DFT results

According to RPBE, the Mn2Fe2Co(100) surface (space group C2/m, No. 12) (11.5 Å thick) (remark: doubtful: it includes the strain energy of another functional's geometry) has a specific surface energy of 2.5 J m-2. According to DFT-LDA, Ni2Cu3 (space group C2/m, No. 12) has a V/N of 11 A^3/atom. At the DFT (PBE) level, the ordered Zr0.6Ti0.4N(100) surface (space group C2/m, No. 12) (7.1 Å thick) shows a specific surface energy of 1.7 J m-2. According to PET-OMat-S (machine-learned potential), Cu-site Au in Cu2Al3 (space group P-3m1, No. 164) (substitution level 1/12) has a substitution energy E_sub of -0.2 eV. At the DFT (PBEsol) level, B3C6P2N (space group P1) shows a static dielectric constant κ of 8. According to TPSS, Se substituting for Sb in InAlNSb (space group R3m) (1 in 7) has a density of states within about 0.4 eV of the Fermi energy of 0.196 states/eV per atom. At the DFT (PBEsol) level, NaLiCr2F8 (space group Immm, No. 71) shows a largest atomic spin magnetic moment of 2.315 μB. According to r2SCAN meta-GGA, Cu has a density of states within about 0.4 eV of the Fermi energy of 0.271 states/eV per atom. According to DFT (PBE), a neutral C interstitial in novgorodovaite (CaCH2O3Cl) (relative to the pure elements, supercell of 32 atoms) has a formation energy of 3.9 eV. According to DFT (PBEsol), thiospinel FeIn2S4 has a magnetic moment per atom of 0.6 μB per atom. At the DFT (PBE) level, a slab cut parallel to the (110) plane of SnPbS2 (thickness ≈ 12 Å, indexed as {100} in the underlying cubic cell) shows a calculated minimum direct energy gap of 1.054 eV. At the DFT (PBEsol) level, PtPd2Ni3Si3 (space group Amm2, No. 38) shows a density of states within about 0.4 eV of the Fermi energy of 0.245 states/eV per atom. At the rVV10 level, Ti4PdPt3Si4 (space group P-43m, No. 215) shows an orientationally averaged effective hole mass (harmonic average) of 0.798 m_0. At the rev-vdW-DF2 level, the rock-salt ZrN(001) surface (space group Fm-3m, No. 225) (6.8 Å thick) shows a density of states within about 0.2 eV of the Fermi energy of 0.369 states/eV per atom. At the HSE06@PBE level, the monoclinic HfO2(001) surface (space group P2_1/c, No. 14) (7.9 Å thick) shows an ionization potential of 8.4 eV. At the DFT (PBEsol) level, β-tin-type InSb (space group I-4m2) shows a V/N of 27 A^3/atom. Measurements on InSb (F-43m) find a volume of 33.98 Å³/atom (diffraction). According to r2SCAN+D3(BJ), S-site Sb (site 1 of 2) in Sn3S2Se4 (space group Cm, No. 8) (substitution level 1/6) has a calculated largest energy gap near the Fermi level of 0.449 eV and a calculated highest occupied to lowest unoccupied eigenvalue gap of 0.000 eV. At the DFT (PBE) level, the (010) surface of WNbO4 (space group Cmmm) (7.0 Å film) shows an E_vac − EF of 5.2 eV. At the PBE+D3(BJ) level, a sheet of WMoS3Se (space group Pm) (3 layers) shows an orientationally averaged effective hole mass (harmonic average) of 0.995 m_0. At the DFT (PBE) level, the cristobalite-type GeO2(001) surface (space group P4_12_12, No. 92) (10.8 Å thick) shows an EA of 5.8 eV. According to DFT (PBEsol), Ca2N (space group R-3m, No. 166) has a density of states within about 0.2 eV of the Fermi energy of 0.302 states/eV per atom and a mean Fermi speed of 4.560 10⁵ m/s. At the HSE06 hybrid DFT level, a freestanding sheet of Ge2SiH (outermost H replaced by Cl) shows an EA of 4.8 eV. According to DFT (PBE), neutral Si on the W site in W2MoSi6 (space group C222, No. 21) (relative to the pure elements, supercell of 36 atoms) (remark: doubtful: it includes the strain energy of another functional's geometry) has a formation energy of 4.3 eV. According to Tersoff (force field), lonsdaleite (C) (space group P63/mmc) has an incompressibility of 446 GPa. Experimentally, C (cubic, Fd-3m) has a bulk modulus of 442 GPa (298 K). According to DFT (PBEsol), Nb3MoCN2 (space group I4mm, No. 107) has a V/N of 12 A^3/atom. According to DFT (PBEsol), the (110) surface of Ta (space group Im-3m) (7.0 Å film) has a ⟨dNN⟩ of 2.782 Å, a film thickness (nucleus to nucleus) of 4.493 Å and a shortest nearest-neighbor distance of 2.782 Å. At the DFT (PBEsol) level, the K2NiF4-type Ba2ZrS4(100) surface (12.3 Å thick) shows an ionization potential of 4.5 eV. At the DFT (PBE) level, the (110) surface of TaNi2 (space group I4/mmm) (6.7 Å film) shows a specific surface energy of 2.1 J m-2. According to HSE06@PBE, Ga2AlAs3 (space group Imm2, No. 44) has a calculated bandgap of 1.7 eV. At the DFT (PBE) level, BaSrAu4O8 (space group I-4, No. 82) (remark: doubtful) shows an E_f of -1.1 eV per atom. According to DFT-LDA, a freestanding sheet of 1T-HfSe2 (4 layers thick) has a calculated bandgap of 0.2 eV. Measurements on bulk HfSe2 (CdI2 type, P-3m1) find a band gap of 1.13 eV (indirect, optical absorption). According to DFT (PBEsol), ordered Rb0.75Na0.25F (space group Pm-3m, No. 221) has an average high-frequency dielectric constant of 2.092, an isotropically averaged refractive index n(λ → ∞) of 1.446 and a ne − no of 0.000.